Calculated properties

alpha-quartz SiO2, under biaxial strain of +2% in the (0001) plane by WC → atomic volume 13.5 Å³ per atom [experimental value: unstrained SiO2 (P3121): volume 12.58 Å³/atom (diffraction)]
rhombohedral ordered ZnSn0.5Si0.5O3 (R3, No. 146), under biaxial strain of +2% in the (11-20) plane by DFT-PBEsol → atomic volume 10.1 Å³ per atom
tetragonal ordered PbS0.5Se0.5 (P4/mmm, No. 123), under biaxial strain of +2.4% in the (001) plane by DFT-PBE → atomic volume 29.8 Å³ per atom
Ba3ZrHf2O9 (P4/mmm) by PET-OMat-S (machine-learned potential) → atomic volume 14.9 Å³ per atom
hexagonal C1 O2 (P6222, No. 180) by DFT-PBE → atomic volume 8.3 Å³ per atom [experimental value: C1 O2 (Pa-3): volume 14.82 Å³/atom (150 K, diffraction)]
orthorhombic Cr2 Mo1 N4 Ti1 (Pmm2, No. 25) by SevenNet-0 (machine-learned potential) → atomic volume 9.3 Å³ per atom
rhombohedral Mg1 O3 Pb1 (R3c, No. 161), 5 GPa by PET-MAD-S 1.6 (machine-learned potential) → atomic volume 11.6 Å³ per atom
tetragonal Sr2NiMoO6, uniaxial strain ε = +1% along [100] by PET-OMat-S (machine-learned potential) → atomic volume 12.6 Å³ per atom [experimental value: unstrained Sr2NiMoO6 (I4/m): volume 12.16 Å³/atom (diffraction)]
Ba2HfZrTe6 (P-3m1), at 3 GPa by DFT-PBE → atomic volume 32.4 Å³ per atom
tetragonal Ba1 O6 Pb1 Ti2 (P4/mmm, No. 123) by DFT-r2SCAN → atomic volume 12.5 Å³ per atom
La3Ru8B6 (Fmmm) by DFT-r2SCAN → atomic volume 14.0 Å³ per atom
α-Zn3P2 (P42/nmc, No. 137), uniaxial strain ε = -1% along [110] by DFT-PBE → atomic volume 18.8 Å³ per atom [experimental value: unstrained Zn3P2 (P42/nmc): volume 18.59 Å³/atom (diffraction)]